Simulation summary

When B2 MnZn ((001) in-plane biaxial strain of +1.6%) is calculated with r2SCAN, the atomic volume is 14.2 Å3/atom. In the lab, unstrained MnZn (Pm-3m) shows a volume of 14.47 Å³/atom (diffraction).

We ran PBEsol on scandium niobate (P-4m2) and found that its atomic volume is 10.4 Å3/atom.

When YRu3Si2 (P6/mmm) is calculated with MACE-MPA-0 (machine-learned potential), the atomic volume is 16.3 Å3/atom.

When bismuth scandate (R3c) is calculated with PBE, the atomic volume is 14.0 Å3/atom. As measured, BiScO3 (C2) has a volume of 13.73 Å³/atom (diffraction).

When In8N7P (Cm) is calculated with GFN1-xTB (tight binding), the atomic volume is 18.5 Å3/atom.

We ran MACE-MPA-0 (machine-learned potential) on zinc sulfide (P6_3mc) ((0001) in-plane biaxial strain of +3%) and found that its atomic volume is 21.1 Å3/atom. As measured, unstrained ZnS (16-layer polytype, P63mc) has a volume of 19.78 Å³/atom (diffraction).

When Ta3W3N4 (P4mm) is calculated with PET-OMat-S (machine-learned potential), the atomic volume is 11.9 Å3/atom.

When 24R-silicon carbide ((0001) in-plane biaxial strain of +0.5%) is calculated with PBEsol, the atomic volume is 10.4 Å3/atom. When unstrained SiC (24-layer polytype, R3m) is measured, the volume is 10.37 Å³/atom (diffraction).

When RbZn4As3 (P4/mmm) ((001) in-plane biaxial strain of -0.75%) is calculated with PET-OMat-S (machine-learned potential), the atomic volume is 23.3 Å3/atom. Experiment gives unstrained RbZn4As3 (P4/mmm) a volume of 22.52 Å³/atom (200 K, diffraction).

We ran PBE+U on Cs2V2O3F2 (C2/m) and found that its atomic volume is 21.9 Å3/atom.

We ran MACE-MPA-0 (machine-learned potential) on molybdenum (P6/mmm) and found that its atomic volume is 16.3 Å3/atom. Measurements on Mo (Im-3m) find a volume of 15.59 Å³/atom (diffraction).

When ordered Ge0.5Si2.5N4 (Pm) (-0.75% [001] uniaxial strain) is calculated with PBE, the atomic volume is 10.9 Å3/atom.

When LiCuZrS3 (Cmcm) is calculated with PBE, the atomic volume is 18.3 Å3/atom.

We ran PBE on MgB2TiO6 (R-3) and found that its atomic volume is 9.4 Å3/atom.

When AlB7P8 (P-6m2) is calculated with r2SCAN+D3(BJ), the atomic volume is 17.0 Å3/atom.

We ran PBE on CuZr (Pm-3m) and found that its atomic volume is 17.5 Å3/atom.

When ordered In0.5Ga0.5P (P3m1) is calculated with MACE-MPA-0 (machine-learned potential), the atomic volume is 23.9 Å3/atom.

When Pt2Ga3 (P-3m1) is calculated with PW91, the atomic volume is 17.2 Å3/atom. Measurements on it find a volume of 15.95 Å³/atom (diffraction).

When ScBN2 (Cm) (+2.4% biaxial strain in the (100) plane) is calculated with MACE-MPA-0 (machine-learned potential), the atomic volume is 10.0 Å3/atom.

When LuNi2B2C (I4/mmm) (+1.2% biaxial strain in the (110) plane) is calculated with PET-OMAD-S (machine-learned potential), the atomic volume is 10.4 Å3/atom.

When Na2Bi2SO3 (Imm2) is calculated with r2SCAN+D3(BJ), the atomic volume is 19.7 Å3/atom.

When Tl2CsScF6 (I4/m) (at 4 GPa) is calculated with r2SCAN, the atomic volume is 18.5 Å3/atom.

We ran r2SCAN on Sn2SbCl (P-6m2) and found that its atomic volume is 30.6 Å3/atom.

We ran PBEsol on CsCuS2 (Cmcm) and found that its atomic volume is 33.9 Å3/atom.

When B5NP4 (Cm) (-2% [010] uniaxial strain) is calculated with PBEsol, the atomic volume is 10.2 Å3/atom.

When PbFe2SnO6 (P4/mmm) is calculated with PET-OMat-S (machine-learned potential), the atomic volume is 12.0 Å3/atom.

We ran SCC-DFTB (tight binding) on R8 silicon ((0001) in-plane biaxial strain of -1%) and found that its atomic volume is 17.9 Å3/atom. Experimentally, unstrained Si (Fd-3m) has a volume of 20.02 Å³/atom (diffraction).

When ordered WS1.5Se0.5 (P-3m1) is calculated with r2SCAN+rVV10, the atomic volume is 18.7 Å3/atom.

When FeSi-type RuGe is calculated with PBEsol, the atomic volume is 14.1 Å3/atom.

When NbTi2Si2Ge (P2/m) ((001) in-plane biaxial strain of +1.5%) is calculated with PET-MAD-S 1.6 (machine-learned potential), the atomic volume is 15.7 Å3/atom.

We ran PBE on Ba2TiSnO6 (Fm-3m) (+0.75% biaxial strain in the (110) plane) and found that its atomic volume is 13.9 Å3/atom.

When SbAlN2 (Pmc2_1) is calculated with PBE, the atomic volume is 17.6 Å3/atom.